| formula | space group | case | theory | result | experiment |
|---|---|---|---|---|---|
| CuPt-ordered InGaSb₂ | - | - | DFT (PBE) | lattice parameter along the a axis 4.545 angstrom; c lattice constant 22.31 angstrom; ρ 5.342 g/cc; mean nearest-neighbour (NN) spacing 2.740 angstrom | - |
| rhombohedral LaAlO₃ | #167 | - | DFT (PBEsol) | lattice parameter along the a axis 5.353 angstrom; c lattice constant 13.04 angstrom; ρ 6.583 g/cc; mean nearest-neighbour (NN) spacing 2.016 angstrom; min. Al–1NN distance 1.899 angstrom; longest Al–neighbour distance in the first coordination sphere 1.899 angstrom | a = 3.791 Å (perovskite, 298 K, pseudo-cubic), density = 6.532 g/cm³ (perovskite, from unit-cell volume) |
| rhombohedral BiFeO₃ | #161 | at 5 GPa | DFT (PBE) | lattice parameter along the a axis 5.574 angstrom; c lattice constant 13.66 angstrom; ρ 8.480 g/cc; mean nearest-neighbour (NN) spacing 2.028 angstrom; min. O–1NN distance 1.955 angstrom; longest O–neighbour distance in the first coordination sphere 2.435 angstrom | BiFeO3 (R3c) at ambient pressure: a = 5.571, c = 13.872 Å (ceramic, 298 K, XRD Rietveld refinement), density = 8.31 g/cm³ (polycrystal, pycnometer) |
| Ca4BiI5 | I4/mmm | - | PBE+D3(BJ) | lattice parameter along the a axis 6.261 angstrom; c lattice constant 20.83 angstrom; ρ 4.083 g/cc; mean nearest-neighbour (NN) spacing 3.108 angstrom | - |
| NaSmCo₆Sn₄ | #44 | - | DFT (PBE) | lattice parameter along the a axis 8.095 angstrom; length of lattice vector b 9.542 angstrom; c lattice constant 5.530 angstrom | - |
| Mg₃P₂ | #224 | -1.5% biaxial strain in the (111) plane | DFT (PBE) | lattice parameter along the a axis 5.977 angstrom; ρ 2.098 g/cc; mean nearest-neighbour (NN) spacing 2.576 angstrom; min. P–1NN distance 2.571 angstrom; longest P–neighbour distance in the first coordination sphere 2.611 angstrom; relative change in the (111) interplanar spacing 0.844 % | unstrained Mg3P2 (Pn-3m): a = 5.92 Å (diffraction); unstrained Mg3P2 (anti-Mn2O3 type, Ia-3): density = 2.06 g/cm³ (298 K) |
| IrAs₃ | #204 | - | r2SCAN meta-GGA | lattice parameter along the a axis 8.515 angstrom; ρ 8.973 g/cc; mean nearest-neighbour (NN) spacing 2.454 angstrom | a = 8.467 Å, density = 9.12 g/cm³ (skutterudite) |
| Cu₂CoNi₉O₁₆ | #115 | - | PBE+U | lattice parameter along the a axis 5.853 angstrom; c lattice constant 8.274 angstrom | - |
| Mn₃GeC₂ | #194 | - | DFT (PBE) | lattice parameter along the a axis 2.928 angstrom; c lattice constant 16.57 angstrom | - |
| Gd2Fe15Pt2B3 | R-3m | - | PBE+U | lattice parameter along the a axis 8.778 angstrom; c lattice constant 12.65 angstrom | - |
| In₃Al₂As₅ | #8 | +1.5% biaxial strain in the (001) plane | r2SCAN meta-GGA | lattice parameter along the a axis 14.09 angstrom; length of lattice vector b 4.252 angstrom; c lattice constant 10.26 angstrom; ρ 4.846 g/cc; mean nearest-neighbour (NN) spacing 2.540 angstrom; min. In–1NN distance 2.629 angstrom | - |
| Cu2ZnHfS4 | I-4 | - | DFT (PBEsol) | lattice parameter along the a axis 5.335 angstrom; c lattice constant 10.81 angstrom; ρ 5.386 g/cc; mean nearest-neighbour (NN) spacing 2.302 angstrom; min. Cu–1NN distance 2.282 angstrom; longest Cu–neighbour distance in the first coordination sphere 2.284 angstrom | - |